formula, symmetry, case, theory, remark, result, experiment
super-tetragonal BiFeO3, -, uniaxial strain ∥ [100]: -1.5%, rev-vdW-DF2, -, electron effective mass m* 1.65 mₑ, -
Ba2ScBiO6, R-3, on the lattice of Pb2ScBiO6, r²SCAN, doubtful, harmonic mean of the directional hole effective masses 1.320 mₑ, -
Ti3Ru5Al2, "P4/mmm, No. 123", -, AM05, doubtful, density of states within about 0.2 eV of the Fermi energy 0.481 states/eV per atom, -
VCu6In, P4/mmm, -, r2SCAN+rVV10, not the ground state, formation energy from the elements 0.1 eV per atom, -
ordered Hf0.5Zr0.5Ga, "I-4m2, No. 119", -, vdW-DF2, -, density of states within about 0.4 eV of the Fermi energy 0.620 states/eV per atom, -
ZrP12, "Fm-3m, No. 225", -, r2SCAN+rVV10+SOC, -, density of states within about 0.4 eV of the Fermi energy 0.788 states/eV per atom, -
Y2Mn3FeSi4, "P-4m2, No. 115", [001]–[110] shear strain: +4.5%, LDA, -, density of states within about 0.2 eV of the Fermi energy 0.533 states/eV per atom; spin polarization around the Fermi energy -9.20 %; maximum atom-resolved spin moment 1.768 μ_B, -
MnTi2Se4, "C2/m, No. 12", 120° spin spiral, WC, -, net magnetization 0.0 μ_B/atom, -
Ir2Ni, "Cmcm, No. 63", -, r²SCAN, -, density of states within about 0.2 eV of the Fermi energy 1.111 states/eV per atom; G_VRH 162.6 GPa; modulus of elasticity (Hill average) 418.2 GPa; Poisson's ratio (Hill) 0.286; longitudinal sound velocity v_l (polycrystalline) 5.378 km/s; isotropic aggregate V_S 2.945 km/s, -
Y3GaO6, "Cmc2_1, No. 36", at p = 2.5 GPa, DD-RSH-CAM, -, calculated energy band gap 6.8 eV, "Y3GaO6 (Cmc21) at ambient pressure: band gap = 5.49 eV (powder, UV-visible absorption)"
Pt5SSe4Te5, "P3m1, No. 156", -, HSE, doubtful: it includes the strain energy of another functional's geometry, formation energy from the elements -0.4 eV per atom, -
CoGeOS, P4/nmm, -, r2SCAN+rVV10, -, a 3.298 Å; unit-cell parameter c 12.37 Å; mass density 4.434 g/cc; average nearest-neighbour interatomic distance 2.045 Å, -